Calculated properties

When MgMn2Cl6 [C2/m] is calculated with PBEsol+DMFT (remark: not the ground state), the max. long-lived d moment (PM state) is 4.868 Bohr magnetons and the largest instantaneous d-electron local moment is 4.881 Bohr magnetons.
When Fe3Sn2 [R-3m] (-1.5% biaxial strain in the (0001) plane) is calculated with r2SCAN, the electronic DOS in a window of about ±0.2 eV centered on the Fermi energy is 0.481 states/eV per atom, the spin polarisation near the Fermi level is -18.81 % and the highest spin moment of any atom is 2.410 Bohr magnetons. As measured, unstrained Fe3Sn2 (rhombohedral, R-3m) has an ordered moment of 2.02 μB (for Fe, 4.2 K).
We ran HSE03 on Sr2PtAuZn12 [I4/mmm] and found that its electronic DOS in a window of about ±0.4 eV centered on the Fermi energy is 0.405 states/eV per atom.
We ran r2SCAN+rVV10 on CFN [I4mm] and found that its calculated minimum vertical band gap is 6.626 eV.
When alpha-BiFeO3 is calculated with HSE06, the calculated VBM–CBM gap is 3.2 eV.
We ran TASK on CoPtSi [P4/nmm] (-2.25% uniaxial strain along [001]) and found that its electronic DOS in a window of about ±0.2 eV centered on the Fermi energy is 0.624 states/eV per atom.
When AuSn [P21/m] is calculated with rMS-RPBEl, the electronic DOS in a window of about ±0.2 eV centered on the Fermi energy is 0.404 states/eV per atom and the Fermi-surface average of vF is 9.893 10⁵ m/s.
When Ti4Mn3Fe [P4/mmm] is calculated with PET-OMat-S (machine-learned potential), the enthalpy of formation is -0.3 eV per atom.
When Mn4CoGe [Cmmm] is calculated with PBEsol (remark: doubtful), the D_calc is 8.724 g/cm³, the average nearest-neighbor distance is 2.461 angstrom, the a-axis lattice constant is 3.477 angstrom, the lattice parameter b is 10.89 angstrom, the c is 3.532 angstrom and the average of the 12 shortest interatomic distances from the Co site is 2.527 angstrom.
We ran PBEsol on LaTaN2O [Fmmm] (+3% uniaxial strain along [100], other dimensions held) and found that its effective mass of electrons is 0.34 m_0.
When V5P6 [Cmmm] is calculated with SOGGA, the electronic DOS in a window of about ±0.4 eV centered on the Fermi energy is 0.605 states/eV per atom, the spin polarisation near the Fermi level is 3.95 % and the highest spin moment of any atom is 1.020 Bohr magnetons.
We ran PBEsol on Pb2SnZr3O9 [P4/mmm] (on the lattice of Pb2SnTi3O9) (remark: doubtful) and found that its effective mass of electrons is 0.23 m_0.
We ran r2SCAN on InGa3AlSb5 [Cm] (+1.5% uniaxial strain along [1-100]) and found that its cell volume per atom is 30 Å³ per atom.
When ZrTi2N3 [I4/mmm] (-2.25% uniaxial strain along [110]) is calculated with PET-OMAD-S (machine-learned potential), the elastic strain energy is 9.131 meV atom⁻¹ and the tension-positive uniaxial stress is -13.26 GPa.
We ran PBEsol on Ti3CrTe6 [R-3] and found that its electronic DOS in a window of about ±0.2 eV centered on the Fermi energy is 0.634 states/eV per atom, its spin polarisation near the Fermi level is -0.55 %, its shear modulus (VRH average) is 43.72 GPa, its isotropic Young's modulus in the Voigt–Reuss–Hill (VRH) scheme is 103.3 GPa, its C11 is 107.8 GPa and its C12 is 28.39 GPa.
When Mo5Pd [P4/mmm] is calculated with PET-OMAD-S (machine-learned potential), the cell volume per atom is 15 Å³ per atom.
We ran LDA on Mg2Cd2S2TeSe [Pm] and found that its enthalpy of formation is -0.9 eV per atom.
When Nb3Cr5C4 [P4mm] (spins alternating (110) planes) is calculated with optPBE-vdW (remark: doubtful: it includes the strain energy of another functional's geometry), the E − E(FM start) is -1.75 meV per Cr atom.
We ran PBEsol on cubic SrMn7O12 and found that its enthalpy of formation is -1.9 eV per atom.
When BaAgF6 [R-3m] is calculated with r2SCAN, the cell volume per atom is 15 Å³ per atom.
When Pt5Li [P4/mmm] (on the lattice of Pt5Cu) is calculated with PET-OMat-S (machine-learned potential), the C44 is 66.08 GPa, the VRH Poisson's ratio is 0.327, the isotropic aggregate VP is 3.139 km/s, the transverse wave speed cT in a polycrystalline solid is 1.593 km/s and the Debye temperature from elastic constants is 215.6 K.
When Al2ZnN [Cmcm] is calculated with PET-OMat-S (machine-learned potential), the cell volume per atom is 12 Å³ per atom.
We ran PBEsol on Sr3MoO6 [P21/c] (at 8 GPa) and found that its cell volume per atom is 14 Å³ per atom.
When Cs2MgH4 [I4/mmm] is calculated with AM05, the enthalpy of formation is -0.3 eV per atom.
When BeHg3SeTe3 [Amm2] is calculated with HSE06, the cell volume per atom is 30 Å³ per atom.
When Ga2AlPAs2 [Imm2] (-2% biaxial strain in the (010) plane) is calculated with LDA, the elastic strain energy is 9.198 meV atom⁻¹ and the average in-plane normal stress (+ tensile, − compressive) is -3.452 GPa.
We ran r2SCAN+D3(BJ) on HfTiS3Se [Pm] (+1.5% biaxial strain in the (100) plane) and found that its elastic strain energy is 4.695 meV atom⁻¹ and its average in-plane normal stress (+ tensile, − compressive) is 2.448 GPa.
We ran LAK on Mg5Zr3 [I4/mmm] (-1.5% biaxial strain in the (001) plane) and found that its electronic DOS in a window of about ±0.2 eV centered on the Fermi energy is 0.880 states/eV per atom.
When CO2 [P42/mnm] (at 1.5 GPa) is calculated with LDA, the cell volume per atom is 11 Å³ per atom. Measurements on CO2 (Pa-3) at ambient pressure find a volume of 14.82 Å³/atom (150 K, diffraction).
We ran r2SCAN on Mg3LaZr2 [P4/mmm] and found that its cell volume per atom is 25 Å³ per atom.
When PbN3I [P21/m] is calculated with PBEsol, the incompressibility is 33 GPa.
We ran SevenNet-0+D3(BJ) (machine-learned potential) on SrYF5 [P4/mmm] and found that its enthalpy of formation is -4.0 eV per atom.